Calculated properties

r2SCAN predicts that CaZn3O4 (I-42m, tetragonal) has a formation energy of -2.0 eV atom⁻¹.
PBE gives Bi (Pmma, orthorhombic) (started as Pmma) a mean magnitude of the group velocity on the Fermi surface of 15.11 10⁵ m/s.
Experimentally, unstrained SiC (R3m) has a volume of 10.33 Å³/atom (diffraction). Tersoff (force field) gives SiC (I-4m2, tetragonal) (-1% biaxial strain in the (001) plane) a volume of 11 Å^3/atom.
PET-MAD-S 1.6 (machine-learned potential) gives Sc3InN4 (C2/m, monoclinic) (C2/m order with 46% unlike pairs) a volume of 12 Å^3/atom.
HSE06@PBE gives YAlO3 (Imma, orthorhombic) (at 2 GPa) a theoretical band-gap energy of 6.3 eV.
LDA gives tetragonal Sr2MgWO6 (+1% uniaxial strain along [001]) (remark: doubtful) a hole effective mass (harmonic mean over directions) of 2.001 m_0.
PBE gives Cs2ClBr (P4/mmm, tetragonal) a static ε_r of 10.
In experiments on InNbO4 (P2/c) at ambient pressure, the volume is 11.96 Å³/atom (diffraction). MACE-MPA-0 (machine-learned potential) predicts that InNbO4 (P-4m2, tetragonal) (at 2 GPa) has a volume of 11 Å^3/atom.
PBEsol gives a nanosheet of PbSn3O4 (+2.4% uniaxial strain along a shortest lattice vector) (remark: doubtful) an EA of 2.2 eV.
r2SCAN gives ScCd4 (I4/m, tetragonal) (-3% uniaxial strain along [001]) a DOS at E_F of 0.538 states/eV per atom.
vdW-DF predicts that cubic ZrN (+4.5% biaxial strain in the (110) plane, other dimensions held) (remark: without LO-TO splitting) has a highest optical phonon frequency at Γ of 403 cm^-1.
MACE-MPA-0 (machine-learned potential) gives PbZrO3 (P4mm, tetragonal) (+1.5% biaxial strain in the (001) plane) (remark: without LO-TO splitting) a highest optical phonon frequency at Γ of 539 cm^-1.
PBE predicts that Sr3Mn8B6 (Fmmm, orthorhombic) has a maximum local spin moment of 2.460 μ_B.
PBEsol predicts that Cu2SbBr (P3m1) (remark: doubtful) has a mean magnitude of the group velocity on the Fermi surface of 7.604 10⁵ m/s.
PBEsol gives Ba2FeNbO6 (P4/mmm, tetragonal) (at 7.5 GPa) (remark: doubtful) a volume of 12 Å^3/atom.
AM05 gives Ni3Pb2S2 (R-3m) a formation energy of -0.3 eV atom⁻¹.